First-principles data

orthorhombic ZrAl2SrO6 [#44] by DFT (PBE) => D_calc 5.120 g/cm3, nearest-neighbor distance averaged over all atoms 1.977 Å, a 5.378 Å, lattice constant b 7.524 Å, unit-cell edge length c 5.272 Å, mean distance between the zirconium site and the 5 closest atoms 2.131 Å
tetragonal Al10Cu2Co2Ir [#99], under biaxial strain of +3% in the (001) plane by PET-OMAD-S (machine-learned potential) => strain energy Es 16.43 meV atom⁻¹, average in-plane stress (tensile positive) 5.485 GPa
Y-123 (Cu3Ba2YO7) by DFT-LDA => computed band gap 0.00 eV
trigonal Sn5Ge3Si4 [#156] by GFN1-xTB (tight binding) => G_VRH 22.26 GPa, Young's modulus (Voigt–Reuss–Hill average) 59.54 GPa, second-order elastic constant C11 86.64 GPa, second-order elastic constant C12 42.55 GPa, second-order elastic constant C13 44.09 GPa, second-order elastic constant C33 120.1 GPa
GaAuSSe, atomically thin sheet by HSEsol (remark: doubtful: this k-mesh is coarse for a metal) => electron work function 5.64 eV
MgAl2S4 [Pnma], +1.5% biaxial strain in the (010) plane by DFT (PBEsol) => a 12.67 Å, lattice constant b 7.123 Å, unit-cell edge length c 5.998 Å, D_calc 2.534 g/cm3, nearest-neighbor distance averaged over all atoms 2.328 Å, smallest first-neighbour distance of sulfur 2.247 Å [experiment: MgAl2S4 (Pnma): a = 12.511, b = 7.22, c = 5.921 Å (diffraction, on the paper's own axes)]
VW2NbC4 [Pmm2], at 5 GPa by PET-OMat-S (machine-learned potential) => mean atomic volume 10.4 Å^3/atom
HgBe7Te8 [Pm] by r2SCAN meta-GGA => hole conductivity effective mass (directional harmonic mean) 0.341 mₑ
rhombohedral LaOF [#166] by DFT (PBE) => ΔE relative to P4/nmm 3.91 meV atom⁻¹
monoclinic ordered Ta0.5Nb0.5P [#8] by r2SCAN meta-GGA => mean atomic volume 15.8 Å^3/atom
CoPd2Sb [P-3m1] by DFT (PBE) => formation energy from the elements -0.11 eV atom⁻¹
orthorhombic ordered Hf0.25Zr0.25Ti0.5O2 [#21], under biaxial strain of +2% in the (100) plane by r2SCAN meta-GGA => longest Zr–X distance (X = first-shell neighbor) 2.185 Å, relative change in the (100) interplanar spacing -2.343 %